DFT results

Q: What does HSE12 give for orthorhombic Co4PtCu in Pmm2, #25 (remark: doubtful: the cell isn't fully relaxed)?
A: The theoretical band gap is 0.00 eV.

Q: What does DFT-PBEsol give for cubic CaO in Pm-3m, #221 (at a pressure of 2 GPa)?
A: The hole mass (harmonic mean over directions) is 0.689 m_e.

Task: estimate the BEEF-vdW result for orthorhombic Ge3SeTe2 in Pmmn, #59 (+2.4% [100] uniaxial strain).
Answer: energy relative to the unstrained cell 3.044 meV/atom and uniaxial stress, positive in tension 1.492 GPa

Task: estimate the PET-OMAD-S (machine-learned potential) result for triclinic Ag2InAlSSe3 in P1, #1.
Answer: shear modulus (Hill average) 15.57 GPa, Young's modulus (Hill average) 42.55 GPa, Poisson's ratio (Hill average) 0.367, longitudinal speed of sound in a polycrystal 3.749 km/s, transverse speed of sound in a polycrystal 1.719 km/s and elastic Debye temperature 198.1 K

Q: What does revTPSS give for Pb3Mg3S2Se4 in P-3m1 (remark: doubtful: it includes the strain energy of another functional's geometry)?
A: The energy of formation is -0.94 eV per atom.

Task: estimate the HSE06+D3 result for monoclinic RuO4 in C2/c, #15 (at a pressure of 2 GPa).
Answer: longest distance from Ru to its first shell of neighbours 1.669 Å and change in volume -12.42 %

Q: What does WC give for trigonal W3ReMn8 in P3m1, #156 (remark: doubtful: it includes the strain energy of another functional's geometry)?
A: The energy of formation is -0.16 eV per atom.

Q: What does HSEsol give for rhombohedral MgZr2Pt4Zn in R3m, #160 (R3m site ordering, fraction of unlike pairs = 50%) (remark: doubtful: it includes the strain energy of another functional's geometry)?
A: The energy relative to the R-3m order with 100% unlike pairs is 60.38 meV/atom.

Q: What does DFT-PBEsol give for tetragonal Sr2RhMnN in P4/mmm, #123?
A: The bulk modulus is 65 GPa.

Q: What does DFT-HSE06 give for cubic Ta2CrMn in Fm-3m, #225?
A: The lowest optical phonon at the zone centre (negative if imaginary) is 175.6 cm⁻¹.

Q: What does DFT-HSE06 give for rhombohedral KBrF6 in R-3m, #166?
A: The theoretical band gap is 5.02 eV.

Task: estimate the DFT-r2SCAN result for orthorhombic PbTe in Cmcm, #63.
Answer: volume 35.5 Å³ per atom
In experiments on PbTe (Fm-3m), the volume is 33.60 Å³/atom (diffraction).

Task: estimate the DFT-PBEsol result for tetragonal AuInGeS4 in I-4, #82.
Answer: volume 23.3 Å³ per atom

Q: What does HSEsol give for tetragonal Co2Ag3Al3 in P4/mmm, #123 (at a pressure of 10 GPa)?
A: The net moment is 0.32 μB per atom.

Q: What does DFT-PBEsol give for tetragonal MnNi6Cu in P4/mmm, #123?
A: The volume is 10.7 Å³ per atom.

Task: estimate the DFT-r2SCAN result for trigonal HgZn3S3Se in P3m1, #156.
Answer: theoretical band gap 0.68 eV

Q: What does optB88-vdW give for cubic NiZnAs in F-43m, #216?
A: The elastic constant C44 is 36.88 GPa, the Poisson's ratio (Hill average) is 0.357, the longitudinal speed of sound in a polycrystal is 4.659 km/s, the transverse speed of sound in a polycrystal is 2.197 km/s and the elastic Debye temperature is 294.9 K.

Q: What does r²SCAN+D4 give for tetragonal MgZnSiAl2 in I4mm, #107 (+2% [110] uniaxial strain)?
A: The density of states within about 0.2 eV of the Fermi level is 0.295 states/eV per atom, the energy relative to the unstrained cell is 1.456 meV/atom and the uniaxial stress, positive in tension is 1.409 GPa.

Q: What does DFT (LDA) give for orthorhombic CdZn4O5 in Immm, #71 (+3% [010] uniaxial strain)?
A: The theoretical smallest direct gap is 0.527 eV.

Task: estimate the rigid-ion Morse (force field) result for cubic Sr3CaO4 in Pm-3m, #221.
Answer: shear modulus (Hill average) 45.56 GPa, Young's modulus (Hill average) 115.5 GPa, elastic constant C11 186.3 GPa, elastic constant C12 31.48 GPa, elastic constant C44 31.47 GPa and Poisson's ratio (Hill average) 0.268

Q: What does DFT-r2SCAN give for Li2BaGeSTeSe2 in Cm?
A: The theoretical band gap is 1.43 eV.

Task: estimate the DFT-r2SCAN result for orthorhombic Co2C in Pnnm, #58 (-0.75% [100] uniaxial strain).
Answer: longest distance from Co to its first shell of neighbours 1.889 Å and mean transverse strain 0.263 %

Q: What does EAM (force field) give for orthorhombic Pt3CuNi4 in Pmm2, #25 (remark: without LO-TO splitting)?
A: The top optical phonon is 276 cm⁻¹.

Task: estimate the DFT-r2SCAN result for Sr2Ni2As2N in C2/m.
Answer: energy of formation -0.77 eV per atom

Task: estimate the PBEsol+SOC result for TiNb2Al in P42/mmc (on the lattice of TiNb2Sn).
Answer: density of states within about 0.2 eV of the Fermi level 1.526 states/eV per atom

Q: What does DFT-PBEsol give for tetragonal PtRhCo8 in P4/m, #83 ((001)-plane biaxial strain: +3%)?
A: The volume is 11.5 Å³ per atom.

Task: estimate the DFT-r2SCAN result for orthorhombic Au2HgSiSe4 in Pmn2_1, #31 (remark: doubtful).
Answer: hole mass (harmonic mean over directions) 0.757 m_e

Q: What does HSE06+D3(BJ) give for TaPtS4 in P2/m?
A: The theoretical band gap is 0.00 eV.

Q: What does rVV10 give for triclinic C10H4Cl5NO2S in P-1, #2 (-3% [001] uniaxial strain) (remark: without LO-TO splitting)?
A: The top optical phonon is 3125 cm⁻¹.

Q: What does PET-OMAD-S (machine-learned potential) give for orthorhombic Zr2TaNbGe2 in Immm, #71 (remark: without LO-TO splitting)?
A: The top optical phonon is 254 cm⁻¹.

Task: estimate the r²SCAN+D3(BJ)-ATM result for orthorhombic C6H11AuCl2S3 in P2_12_12_1, #19.
Answer: mean electron mass 2.34 electron masses

Task: estimate the DFT-PBEsol result for rhombohedral AsRhF6 in R-3, #148.
Answer: energy of formation -1.76 eV per atom